DFT results

Crystal; Space group; Case; Functional; Remark; Net magnetic moment [μB per atom]; experimental value
V2CoAuNi8; P-4m2; -; MVS; doubtful; 0.17; -
IrBaSiO6; #149; shear strain of +6.75% between the [0001] and [11-20] directions; r²SCAN; -; 0.32; -
SrCaFePbO6; F-43m; -; LAK; -; 0.40; -
MnAuS2; #13; -; HSE; -; 0.50; -
CoMnGe; #107; -; PBEsol+SOC; -; 0.98; CoMnGe (Pnma): net moment = 1.38 μB/atom
L10 PtCo; -; -2.25% equibiaxial strain in (001), other strain components zero; HSE03; doubtful: the run may have ended in a false, metastable or unconverged electronic or spin state; 1.29; unstrained PtCo (P4/mmm): net moment = 1.2 μB/atom
ErTeBr; Pmmn; on the lattice of ErSeBr; rVV10; -; 0.92; -
PdRuCo2; #11; -; GGA-PBEsol; -; 0.84; -
Bi2RuKO6; #146; -; GGA-PBEsol; -; 0.12; -
D022 VPt3; I4/mmm; spins ferromagnetic; r²SCAN; -; 0.25; VPt3 (I4/mmm): saturation moment per atom = 0.025 μB (4.2 K, high-field magnetization to 150 kOe)
IrFeNb2; #123; -; r²SCAN; doubtful; 0.51; -
Ga4Ni5Mn; #123; under 5 GPa; LAK; -; 0.51; -
In8RhU2; #123; -; TM; not the ground state; 0.48; -
AlMn; #221; AFM ↑↑↓↓; GGA-PBEsol; -; 0.00; -
CrGeAl2; #139; shear strain of +5.4% between the [100] and [001] directions; r²SCAN; -; 0.00; -
AlFe14Mn; #65; under uniaxial strain of +0.5% in the [001] direction; GGA-PBEsol; -; 1.89; -
C14H24N2NiO15P4; #15; under 2 GPa; HSE06+SOC; -; 0.03; -
Pb5GaMn6Zr; #187; -; HSE12s; not the ground state; 1.91; -
VMg2O3; #71; -; PBEsol+SOC; -; 0.00; -
Mo2FeGaN; P4/mmm; -; PBEsol+SOC; -; 0.28; -
Fe7Pd3; #12; ferromagnetic (010) sheets with alternating magnetization; r²SCAN; -; 0.00; -
FeAg2Se2O6; #166; -; GGA-PBEsol; not the ground state; 0.37; -
MnAg2SeO6; #146; same cell size and shape as Ag2MnTeO6; GGA-PBEsol; -; 0.30; -
SnPt2Mn; #225; -; GGA-PBEsol; -; 1.01; -